[PET-OMat-S (machine-learned potential)] Pt₈Ti in I4/mmm, No. 139: volume = 15 Å³ per atom [experimental value: volume = 14.96 Å³/atom (diffraction)]
[OFR2] Pt6GaSn in Fm-3m, at 3 GPa: volume = 15 Å³ per atom
[r²SCAN+D3(BJ)] C₂₀H₁₆Br₂ in P-1, No. 2: volume = 10 Å³ per atom [experimental value: volume = 10.60 Å³/atom (133 K, diffraction)]
[CHGNet 0.3.0 (machine-learned potential)] VHf₂TiO₈ in C222, No. 21, under biaxial strain of +1% in the (100) plane: volume = 13 Å³ per atom
[DFT (LDA)] Bi₂CdMgLi₂ in P-4m2, No. 115: volume = 25 Å³ per atom
[DFT-PBEsol] SrBa₃Ge₂O₈ in Amm2, No. 38: volume = 14 Å³ per atom
[DFT (LDA)] Heusler AlCo₂Ti, under uniaxial strain of +2% in the [001] direction (remark: doubtful): volume = 12 Å³ per atom
[PET-MAD-S 1.6 (machine-learned potential)] AgFr₂Cl₆ in Fm-3m, No. 225: volume = 30 Å³ per atom
[DFT-PBEsol] HfZrN₂ in P3m1, No. 156: volume = 12 Å³ per atom
[BEEF-vdW] Cu2Au3Sb in Cmmm: volume = 18 Å³ per atom
[DFT-PBEsol] CaP₄ in P2₁/c, No. 14: volume = 23 Å³ per atom
[DFT-r2SCAN] Zn₂CdMgS₄ in R3m, No. 160, under biaxial strain of +1.5% in the (0001) plane: volume = 22 Å³ per atom